Simulation summary

Calculations on mercury beryllium selenide (Hg₄BeSe₅) (I4̄) (start: HSE06) with G0W0 from HSE06 yield a least direct gap by G0W0 from HSE06 of 0.84 eV and an excess of the least direct gap over the band gap by G0W0 from HSE06 of 0.00 eV. Calculations on Ag2CuAsS4 (I-4) (start: HSE06) with G0W0 from HSE06 yield a least direct gap by G0W0 from HSE06 of 1.39 eV and an excess of the least direct gap over the band gap by G0W0 from HSE06 of 0.00 eV. With G0W0 from HSE06, we obtain for silver aluminum tin selenide (AgAlSnSe₄) (I4̄) (start: HSE06) a least direct gap by G0W0 from HSE06 of 2.59 eV and an excess of the least direct gap over the band gap by G0W0 from HSE06 of 0.00 eV. With G0W0 from HSE06, we obtain for indium gallium antimonide (InGa₄Sb₅) (R3m) (start: HSE06) a least direct gap by G0W0 from HSE06 of 0.48 eV and an excess of the least direct gap over the band gap by G0W0 from HSE06 of 0.00 eV. With G0W0 from HSE06, we obtain for In₃PTe₃ (Pmn2₁) (start: HSE06) a least direct gap by G0W0 from HSE06 of 0.90 eV and an excess of the least direct gap over the band gap by G0W0 from HSE06 of 0.00 eV. In the lab, KMgBi (P4/nmm) shows a band gap of 0.02 eV (single crystal, 5.2 K, scanning tunnelling spectroscopy). With G0W0 from HSE06, we obtain for KMgBi intermetallic (P4/nmm) (start: HSE06) a least direct gap by G0W0 from HSE06 of 1.34 eV and an excess of the least direct gap over the band gap by G0W0 from HSE06 of 0.00 eV. With G0W0 from HSE06, we obtain for In₄CdSb₄S (R3m) (start: HSE06) a least direct gap by G0W0 from HSE06 of 0.31 eV and an excess of the least direct gap over the band gap by G0W0 from HSE06 of 0.00 eV.